| crystal | space group | case | theory | remark | result | observed |
|---|---|---|---|---|---|---|
| rhombohedral HfV$_{2}$MoO$_{6}$ | R3 | - | HSE06 hybrid DFT | doubtful | net magnetization 0.20 μB/atom | - |
| orthorhombic TaCl$_{3}$Br | Immm | neutral Cl monovacancy (VCl) (1-fold site), 30 atoms per supercell | r2SCAN+D3(BJ) | - | average outward movement of the atoms coordinating the defect site 0.407 Å; largest displacement of a host atom 0.411 Å | - |
| trigonal HfV$_{3}$Ga$_{2}$N$_{2}$ | P3m1 | C atom occupying a N lattice site (C$_{\mathrm{N}}$) (next to 3 Hf and 3 V), substitution level 1/8 | r2SCAN meta-GGA | doubtful: the cell isn't fully relaxed | electronic density of states near the Fermi level (within about 0.4 eV) 0.589 states/eV per atom; spin polarization near the Fermi level 14.70 %; total spin moment m$_{s}$ of the cell 3.245 Bohr magnetons; maximum atom-resolved spin moment 1.023 Bohr magnetons | - |
| Ca6La3AlGa2N3 | C2/m | - | r2SCAN meta-GGA | - | mean atomic volume 24.0 Å^3/atom | - |
| rhombohedral Ca$_{3}$Pd$_{2}$Ag$_{7}$ | R$\bar{3}$m | Co atom occupying a Pd lattice site (CoPd), doped with 25% cobalt | WC | - | electronic density of states near the Fermi level (within about 0.4 eV) 0.552 states/eV per atom; spin polarization near the Fermi level -25.64 %; total spin moment m$_{s}$ of the cell 1.52 Bohr magnetons; maximum atom-resolved spin moment 1.643 Bohr magnetons | - |
| tetragonal Mg$_{2}$CdZn$_{2}$O$_{5}$ | I$\bar{4}$m2 | Au atom occupying a Mg lattice site (AuMg), substitution level 1/10 | BEEF-vdW | doubtful: it includes the strain energy of another functional's geometry | substitution energy E$_{sub}$ 6.74 eV | - |
| tetragonal ZrTiCu$_{2}$Si$_{4}$ | P4mm | neutral antisite Cu on the Zr sublattice (CuZr), 32-atom supercell, referenced to the pure elements | r2SCAN+rVV10+SOC | doubtful: it includes the strain energy of another functional's geometry | E$_{form}$ 4.07 eV | - |
| orthorhombic Sc$_{2}$Mn$_{2}$PbSi | Imma | - | DFT (PBEsol) | - | net magnetization 0.73 μB/atom | - |
| monoclinic SnSe$_{2}$ | C2/m | - | rev-vdW-DF2 | - | mean atomic volume 26.2 Å^3/atom | SnSe2 (P-3m1): volume = 25.73 Å³/atom (diffraction) |
| hexagonal BaCa$_{3}$Pd (10$\bar{1}$0) surface | P6$_{3}$/mmc | slab thickness = 7.0 Å | HSE06 hybrid DFT | doubtful | electronic density of states near the Fermi level (within about 0.2 eV) 0.586 states/eV per atom | - |
| Zr4Ag3Pd5Sn4 | P-43m | - | mBEEF | - | enthalpy of formation -0.61 eV atom⁻¹ | - |
| tetragonal LaScZn$_{2}$ (110) surface | P4/mmm | slab thickness = 9.7 Å | HSE06 hybrid DFT | doubtful: it includes the strain energy of another functional's geometry | E$_{surf}$ 1.01 J m-2 | - |
| tetragonal MnPdNiGa | I$\bar{4}$m2 | - | PET-OMat-S (machine-learned potential) | - | Voigt–Reuss–Hill shear modulus 49.94 GPa; VRH-averaged elastic modulus E 133.5 GPa; elastic modulus C$_{11}$ 171.1 GPa; elastic modulus C$_{12}$ 102.5 GPa; elastic modulus C$_{13}$ 125.7 GPa; elastic modulus C$_{33}$ 178.7 GPa | - |
| cubic BaSiF$_{6}$ | Fm$\bar{3}$m | neutral Ba self-interstitial (Ba$_{\mathrm{i}}$), 32 atoms per supercell | r2SCAN meta-GGA | - | largest displacement of a host atom 0.632 Å | - |
| triclinic Ge$_{2}$Si | P1 | P atom occupying a Ge lattice site (PGe) (site 2 of 8), substitution level 1/16 | HSE06 hybrid DFT | - | calculated width of the largest electronic gap close to E$_{F}$ 0.469 eV; calculated energy of the lowest unoccupied state relative to the highest occupied state 0.000 eV | - |
| cubic V$_{3}$W$_{5}$ | Im$\bar{3}$m | - | mBEEF | - | electronic density of states near the Fermi level (within about 0.4 eV) 0.629 states/eV per atom | - |